Calculated properties

Q: What does GGA-PBEsol give for orthorhombic HfZr2VO8 (Amm2)?
A: The average volume per atom is 10.6 Å^3/atom.

Task: estimate the GGA-PBE result for orthorhombic LuNiSn4 (Cmmm).
Answer: average volume per atom 23.2 Å^3/atom

Q: What does GFN1-xTB (tight binding) give for Co3NiSi8 (Pm-3m) (-1% uniaxial strain along [110])?
A: The average volume per atom is 13.9 Å^3/atom.

Task: estimate the DFT-LDA result for tetragonal ZrNbO4 (P-4m2).
Answer: average volume per atom 10.4 Å^3/atom

Q: What does DFT-LDA give for orthorhombic K2NiAs2 (Cmcm) ((100) plane strained biaxially by +2.4%)?
A: The average volume per atom is 25.1 Å^3/atom.
In experiments on unstrained K2NiAs2 (Cmcm), the volume is 26.32 Å³/atom (diffraction).

Task: estimate the BLYP result for monoclinic Au2CuSn3 (C2/m) ((100) plane strained biaxially by -1.2%).
Answer: average volume per atom 24.2 Å^3/atom

Q: What does r2SCAN meta-GGA give for monoclinic ordered Si0.5Ge0.5 (Cm) (P = 1.5 GPa)?
A: The average volume per atom is 21.1 Å^3/atom.

Q: What does GGA-PBE give for cubic Cs2YAgF6 (Fm-3m) ((110) plane strained biaxially by +3%)?
A: The average volume per atom is 21.2 Å^3/atom.

Q: What does GGA-PBE give for Fe3Co3Ga2C (P4mm) (at 4.5 GPa)?
A: The average volume per atom is 10.9 Å^3/atom.

Task: estimate the revTPSS result for trigonal ordered W0.125Mo0.875N (P3m1).
Answer: average volume per atom 10.0 Å^3/atom

Task: estimate the GGA-PBEsol result for monoclinic CdMnTe2 (Cm).
Answer: average volume per atom 31.7 Å^3/atom

Q: What does PET-OMAD-S (machine-learned potential) give for trigonal Al2NP (P3m1) ((11-20) plane strained biaxially by -1%)?
A: The average volume per atom is 14.8 Å^3/atom.